First-principles data

MgZnO2 (space group P4/mmm), under biaxial strain of +1% in the (001) plane
functional: PET-OMAD-S (machine-learned potential)
strain-induced change in total energy: 1.642 meV per atom
⟨σ_∥⟩ (tension positive): 2.671 GPa

TiMo2SiC4 (space group P3m1), ordered, space group P3m1, 10% unlike pairs
functional: optB86b-vdW
remark: doubtful: it includes the strain energy of another functional's geometry
E − E(P3m1 order, 20% unlike pairs): 24.57 meV per atom

Pb2HfTiO6 (space group Pmm2)
functional: HSE06
calculated band gap: 3.46 eV

In2GaAlO4 (space group P-31m)
functional: PBE
mass density: 6.395 g/cm3
mean distance to the closest neighbouring atom: 2.046 Å
cell parameter a: 5.171 Å
unit cell dimension c: 13.13 Å

In2GaAlN4 (space group Cm), (001) in-plane biaxial strain of +2.4%, no out-of-plane cell relaxation
functional: PBEsol
orientationally averaged effective hole mass (harmonic average): 0.220 m_e
strain-induced change in total energy: 16.08 meV per atom
⟨σ_∥⟩ (tension positive): 8.019 GPa

zinc-blende GaN (space group F-43m), +1.6% uniaxial strain along [001]
functional: revPBE+D3
remark: without LO-TO splitting
highest phonon wavenumber at q = 0 (without LO–TO splitting): 576 cm^-1
experiment: unstrained GaN (F-43m): highest zone-centre phonon = 552 cm⁻¹

InGaSb2 (space group Ima2)
functional: PBEsol
mass density: 5.627 g/cm3
mean distance to the closest neighbouring atom: 2.697 Å
cell parameter a: 8.941 Å
lattice constant b: 8.951 Å
unit cell dimension c: 12.63 Å

MnAsO3 (space group R3m)
functional: PBEsol
formation energy: -1.40 eV/atom

zirconium titanate (space group Pmn21), +1% axial strain in the [100] direction
functional: rigid-ion Morse (force field)
strain-induced change in total energy: 1.271 meV per atom
σ (uniaxial, tension positive): 2.098 GPa

ScGaAl2N4 (space group Pm)
functional: r2SCAN
lowest zone-center optical phonon frequency (negative if imaginary): 152.9 cm^-1
average ε_∞: 5.113
long-wavelength index of refraction (isotropic average): 2.261

MnNiP (space group P-62m), under biaxial strain of +1.6% in the (11-20) plane
functional: PET-OMat-S (machine-learned potential)
strain-induced change in total energy: 4.131 meV per atom
⟨σ_∥⟩ (tension positive): 3.455 GPa

cadmium sulphite (space group P21/m)
functional: PBEsol
lowest zone-center optical phonon frequency (negative if imaginary): -80.91 cm^-1

InGaScAlO6 (space group Cm)
functional: PET-MAD-S 1.6 (machine-learned potential)
V/N: 11.8 Å³ per atom

Ge7Si (space group P3m1)
functional: r2SCAN
G_VRH: 57.57 GPa
Young's modulus E in the Hill approximation: 137.5 GPa
elastic stiffness constant C11: 159.1 GPa
elastic stiffness constant C12: 40.24 GPa
elastic stiffness constant C13: 24.77 GPa

Nb4C3N (space group P-6m2)
functional: r2SCAN
mass density: 7.692 g/cm3
mean distance to the closest neighbouring atom: 2.255 Å

In4PAsSb2 (space group P3m1), -1.5% biaxial strain in the (0001) plane
functional: r2SCAN
cell parameter a: 4.367 Å
unit cell dimension c: 14.73 Å
mass density: 5.521 g/cm3
mean distance to the closest neighbouring atom: 2.669 Å
smallest first-neighbour distance of indium: 2.561 Å
longest In–X distance (X = first-shell neighbor): 2.838 Å